TaCo₃ in R-3m, #166 | DFT-r2SCAN | largest local moment 0.99 Bohr magnetons | μ_0M_s 0.46 T | spin polarization ratio at the Fermi energy (absolute value) 91 % | energy of the lowest non-ferromagnetic order relative to the ferromagnetic state 6 meV per magnetic atom
NiSc2O5 in P-1 | DFT-HSE06 (remark: the magnetic order is undecided) | largest local moment 0.84 Bohr magnetons | μ_0M_s 0.13 T | energy of the lowest non-ferromagnetic order relative to the ferromagnetic state 0.0 meV per magnetic atom
Ni₆Ir in I4/mmm, #139 | DFT-r2SCAN | largest local moment 0.83 Bohr magnetons | μ_0M_s 0.75 T | spin polarization ratio at the Fermi energy (absolute value) 62 % | energy of the lowest non-ferromagnetic order relative to the ferromagnetic state 24 meV per magnetic atom
BaNi₂HfO₆ in Pmma, #51 | r2SCAN+U (remark: the magnetic order is undecided) | largest local moment 1.38 Bohr magnetons | μ_0M_s 0.19 T | spin polarization ratio at the Fermi energy (absolute value) 100 % | energy of the lowest non-ferromagnetic order relative to the ferromagnetic state 0.0 meV per magnetic atom
Lu₂RuO₅ in C2/c, #15 | DFT-r2SCAN | largest local moment 1.15 Bohr magnetons | μ_0M_s 0.00 T | energy of the lowest non-ferromagnetic order relative to the ferromagnetic state -10 meV per magnetic atom
CuGaVO₅ in Pnma, #62 | r2SCAN+U | largest local moment 0.69 Bohr magnetons | μ_0M_s 0.00 T | energy of the lowest non-ferromagnetic order relative to the ferromagnetic state -12 meV per magnetic atom
La₂FeVO₆ in P2₁/c, #14 | r2SCAN+U (remark: the magnetic order is undecided) | largest local moment 3.93 Bohr magnetons | μ_0M_s 0.29 T
CuBe₃O₄ in I-42m, #121 | r2SCAN+U | largest local moment 0.70 Bohr magnetons | μ_0M_s 0.00 T | energy of the lowest non-ferromagnetic order relative to the ferromagnetic state -2 meV per magnetic atom
Ti2TcO6 in P21/c | DFT-r2SCAN | largest local moment 1.60 Bohr magnetons | μ_0M_s 0.00 T | energy of the lowest non-ferromagnetic order relative to the ferromagnetic state -95 meV per magnetic atom
Ca₅VP₄ in C2/m, #12 | DFT-r2SCAN | largest local moment 1.27 Bohr magnetons | μ_0M_s 0.00 T | spin polarization ratio at the Fermi energy (absolute value) 0.00 % | energy of the lowest non-ferromagnetic order relative to the ferromagnetic state -42 meV per magnetic atom
KCuVF₇ in C2/c, #15 | r2SCAN+U | largest local moment 0.77 Bohr magnetons | μ_0M_s 0.00 T | energy of the lowest non-ferromagnetic order relative to the ferromagnetic state -19 meV per magnetic atom
V₃O₄ in I4₁md, #109 | DFT-HSE06 | largest local moment 1.75 Bohr magnetons | μ_0M_s 0.00 T | energy of the lowest non-ferromagnetic order relative to the ferromagnetic state -116 meV per magnetic atom
Mg₃Fe₂Ga₄Te₁₂ in I-42m, #121 | r2SCAN+rVV10 | largest local moment 3.43 Bohr magnetons | μ_0M_s 0.00 T | energy of the lowest non-ferromagnetic order relative to the ferromagnetic state -392 meV per magnetic atom
La₄MgMo₂O₁₂ in P-1, #2 | r2SCAN+U | largest local moment 0.50 Bohr magnetons | μ_0M_s 0.00 T | energy of the lowest non-ferromagnetic order relative to the ferromagnetic state -2 meV per magnetic atom
Fe2MnAl in P4/mmm | DFT-r2SCAN | largest local moment 3.10 Bohr magnetons | μ_0M_s 1.86 T | spin polarization ratio at the Fermi energy (absolute value) 69 % | energy of the lowest non-ferromagnetic order relative to the ferromagnetic state 20 meV per magnetic atom; vs experiment: Fe2MnAl (L2_1, Fm-3m): saturation moment per atom = 0.395 μB
Cu₃HgMnSbO₆ in P1, #1 | r2SCAN+U | largest local moment 4.16 Bohr magnetons | μ_0M_s 0.00 T | energy of the lowest non-ferromagnetic order relative to the ferromagnetic state -4 meV per magnetic atom
Ti3Nb2Mn5 in Amm2 | DFT-r2SCAN (remark: the magnetic order is undecided) | largest local moment 2.88 Bohr magnetons | μ_0M_s 0.20 T | spin polarization ratio at the Fermi energy (absolute value) 10 %
InAlNbSe5 in P1 | r2SCAN+rVV10 | largest local moment 0.50 Bohr magnetons | μ_0M_s 0.00 T | energy of the lowest non-ferromagnetic order relative to the ferromagnetic state -14 meV per magnetic atom
CoNi₂Cu in Fm-3m, #225 | DFT-r2SCAN | largest local moment 2.13 Bohr magnetons | μ_0M_s 0.83 T | spin polarization ratio at the Fermi energy (absolute value) 66 % | energy of the lowest non-ferromagnetic order relative to the ferromagnetic state 35 meV per magnetic atom
Co₇Pt₂B in Cmcm, #63 | DFT-r2SCAN | largest local moment 2.05 Bohr magnetons | μ_0M_s 1.37 T | spin polarization ratio at the Fermi energy (absolute value) 54 % | energy of the lowest non-ferromagnetic order relative to the ferromagnetic state 31 meV per magnetic atom
Ti₂AuGa in P4/mmm, #123 | DFT-r2SCAN (remark: the magnetic order is undecided) | largest local moment 0.73 Bohr magnetons | μ_0M_s 0.00 T | spin polarization ratio at the Fermi energy (absolute value) 0.00 % | energy of the lowest non-ferromagnetic order relative to the ferromagnetic state -4 meV per magnetic atom
ordered Cd₀.₄Zn₀.₆O in P3m1, #156 | DFT-r2SCAN | largest local moment 0.25 Bohr magnetons | μ_0M_s 0.01 T | spin polarization ratio at the Fermi energy (absolute value) 62 % | energy of the lowest non-ferromagnetic order relative to the ferromagnetic state 22 meV per magnetic atom
MnRu₂Se₅ in Cmc2₁, #36 | r2SCAN+rVV10 | largest local moment 4.15 Bohr magnetons | μ_0M_s 0.00 T | spin polarization ratio at the Fermi energy (absolute value) 0.00 % | energy of the lowest non-ferromagnetic order relative to the ferromagnetic state -217 meV per magnetic atom
Ni₂IrO₅ in C2/c, #15 | r2SCAN+U | largest local moment 1.38 Bohr magnetons | μ_0M_s 0.34 T | spin polarization ratio at the Fermi energy (absolute value) 50 % | energy of the lowest non-ferromagnetic order relative to the ferromagnetic state 19 meV per magnetic atom
Zr₃MnCo₂O in Fd-3m, #227 | DFT-r2SCAN | largest local moment 3.19 Bohr magnetons | μ_0M_s 0.48 T | spin polarization ratio at the Fermi energy (absolute value) 1 % | energy of the lowest non-ferromagnetic order relative to the ferromagnetic state 66 meV per magnetic atom
Mn5Ge3 in P63/mcm | DFT-r2SCAN | largest local moment 3.45 Bohr magnetons | μ_0M_s 1.60 T | spin polarization ratio at the Fermi energy (absolute value) 8 % | energy of the lowest non-ferromagnetic order relative to the ferromagnetic state 14 meV per magnetic atom; vs experiment: ordered moment = 2.82 μB (hexagonal D8_8 (Mn5Si3 type), single crystal, for Mn, 2 K, isothermal dc magnetization), saturation magnetisation = 1.24 T
MgV₂(BO₃)₂ in Pnnm, #58 | r2SCAN+U | largest local moment 2.24 Bohr magnetons | μ_0M_s 0.00 T | energy of the lowest non-ferromagnetic order relative to the ferromagnetic state -63 meV per magnetic atom
Mo₂Mn₃Si in P6₃/mmc, #194 | DFT-PBEsol (remark: the magnetic order is undecided) | largest local moment 1.13 Bohr magnetons | μ_0M_s 0.58 T | spin polarization ratio at the Fermi energy (absolute value) 40 % | energy of the lowest non-ferromagnetic order relative to the ferromagnetic state 2 meV per magnetic atom
Sc₂Fe₃Co in P4₃32, #212 | DFT-r2SCAN | largest local moment 2.60 Bohr magnetons | μ_0M_s 0.90 T | spin polarization ratio at the Fermi energy (absolute value) 25 % | energy of the lowest non-ferromagnetic order relative to the ferromagnetic state 207 meV per magnetic atom
Ca₆Ti₅VN₁₂ in Pmm2, #25 | DFT-r2SCAN | largest local moment 0.53 Bohr magnetons | μ_0M_s 0.00 T | spin polarization ratio at the Fermi energy (absolute value) 0.00 % | energy of the lowest non-ferromagnetic order relative to the ferromagnetic state -51 meV per magnetic atom
MnFeGa₂ in P4/mmm, #123 | DFT-r2SCAN | largest local moment 3.35 Bohr magnetons | μ_0M_s 0.16 T | spin polarization ratio at the Fermi energy (absolute value) 2 % | energy of the lowest non-ferromagnetic order relative to the ferromagnetic state -93 meV per magnetic atom
C15 YFe₂ | DFT-r2SCAN | largest local moment 2.58 Bohr magnetons | μ_0M_s 0.86 T | spin polarization ratio at the Fermi energy (absolute value) 75 % | energy of the lowest non-ferromagnetic order relative to the ferromagnetic state 81 meV per magnetic atom; vs experiment: ordered moment = 1.77 μB (MgCu2 type, for Fe), saturation moment per atom = 0.967 μB (cubic, magnetization)